DFT results

PBEsol+DMFT at 600 K, paramagnetic gives the calcium manganese oxide CaMnO2 (No. 227) (double counting: following, kelvin: 600) an E_g (DMFT, paramagnetic) of 4.5 eV, a largest dynamically screened local magnetic moment along a single axis in the paramagnetic phase (DMFT) of 4.9 μB and a largest unscreened (instantaneous) local moment along one axis within DMFT of 4.87 μB.
r2SCAN meta-GGA predicts that intermetallic Hf2ReIr (No. 225) has a volume of 17.3 Å3/atom.
r2SCAN meta-GGA predicts that intermetallic Zr5Cd (No. 189) has a volume of 22.8 Å3/atom.
r²SCAN+U predicts that Na2Mn2As2O7(AsO4) (No. 5) (element: Na) has an energy above hull after full Na removal of 155 meV atom⁻¹.
r2SCAN meta-GGA predicts that the cesium sodium fluoride CsNaF2 (No. 33) has a mass density of 3.48 g/cm³ and a cohesive energy E_c of 3.68 eV/atom.
r2SCAN meta-GGA gives RaB2C2 (No. 127) a total magnetic moment per atom of 0.00 μ_B/atom.
HSE06 hybrid DFT predicts that the cesium gold chloride Cs4AuCl3 (No. 221) has a calculated minimum direct band gap of 3.54 eV.
r2SCAN meta-GGA gives Mg4(CN2)3(N3)2 (R-3m) a formation energy per atom of -0.44 eV/atom.
r2SCAN meta-GGA predicts that Ni3CuBe2Si2 (P-4m2) has a calculated VBM–CBM gap of 0.00 eV.
r²SCAN+U gives the chromium ruthenium fluoride CrRuF7 (No. 4) a calculated VBM–CBM gap of 1.11 eV.
HSE06 hybrid DFT predicts that PrBi2O4Br (No. 123) (remark: 4f levels left out) has a calculated minimum direct band gap of 2.75 eV.
r2SCAN meta-GGA predicts that intermetallic CaTiBi (No. 129) has a volume of 26.2 Å3/atom.
r2SCAN meta-GGA predicts that Li2Te2O5 (Pccn) has a calculated VBM–CBM gap of 3.41 eV.
r2SCAN meta-GGA gives the titanium manganese platinum antimonide Ti2Mn3Pt5Sb5 (No. 44) a mass density of 10.16 g/cm³, an energy above the convex hull of competing phases of -3 meV atom⁻¹, a cohesive energy E_c of 4.75 eV/atom and a density of states at the Fermi level of 0.21 per eV per atom.
r2SCAN meta-GGA gives Be2B6N7 (No. 166) a formation energy per atom of -1.12 eV/atom.
r2SCAN meta-GGA predicts that intermetallic ScPtGa4 (No. 63) (non-spin-polarized) has a mass density of 8.35 g/cm³, a cohesive energy E_c of 4.12 eV/atom and a density of states at the Fermi level of 0.261 per eV per atom.
r²SCAN+U predicts that the manganese titanium oxide Mn2TiO5 (No. 2) has a formation energy per atom of -2.46 eV/atom.
r²SCAN+rVV10 predicts that AgSbS2 (No. 146) has a volume of 26.0 Å3/atom. In experiments on AgSbS2 (C2/c), the volume is 23.17 Å³/atom (diffraction).
r2SCAN meta-GGA predicts that intermetallic LiZrRuIn (No. 216) has a mass density of 7.62 g/cm³, an energy above the convex hull of competing phases of 199 meV atom⁻¹, a cohesive energy E_c of 4.33 eV/atom and a density of states at the Fermi level of 0.92 per eV per atom.
r²SCAN+U predicts that the potassium manganese gallium fluoride KMnGaF7 (No. 74) has a volume of 14.3 Å3/atom.
HSE06 hybrid DFT predicts that zinc-blende ScP has a volume of 26.0 Å3/atom. Experiment gives ScP (Fm-3m) a volume of 18.74 Å³/atom (diffraction).
r²SCAN+rVV10 gives the cesium zinc cobalt telluride Cs2ZnCo2Te4 (No. 134) a formation energy per atom of -0.59 eV/atom.
DFT (PBE) gives intermetallic Nb3Fe (No. 223) a volume of 16.4 Å3/atom.
r2SCAN meta-GGA gives Na2FeO3 (C2/m) a volume of 10.8 Å3/atom.
r²SCAN+rVV10 gives RbAs4O6I (P6/mmm) a formation energy per atom of -1.41 eV/atom.
DFT (PBEsol) gives RbMn2AsPo (No. 107) a mass density of 6.12 g/cm³.
r2SCAN meta-GGA predicts that Hg2SbTe (C2/m) has a total magnetic moment per atom of 0.00 μ_B/atom.
r2SCAN meta-GGA gives the cesium strontium silicide Cs2Sr3Si8 (No. 166) a mass density of 2.58 g/cm³, an energy above the convex hull of competing phases of 75 meV atom⁻¹ and a cohesive energy E_c of 3.66 eV/atom.
r2SCAN meta-GGA gives EuTaO2N (No. 123) a formation energy per atom of -2.60 eV/atom.
DFT (PBE) predicts that FeB-type MnB (Pnma) (transition: Curie) has a magnetic disordering energy of 101 meV per spin, a local magnetic moment size in the magnetically disordered state relative to the ordered state of 78 % and a pressure change ΔP induced by magnetic disorder of -3.4 GPa.
r²SCAN+U+rVV10 gives Ba4MnCrO4(CO3)2 (No. 5) a volume of 14.5 Å3/atom.
r²SCAN+rVV10 gives Ta2BSe2 (P-3m1) an exfoliation energy of 24.2 meV/Å² and an E_exf (no vdW term) of 4.5 meV/Å².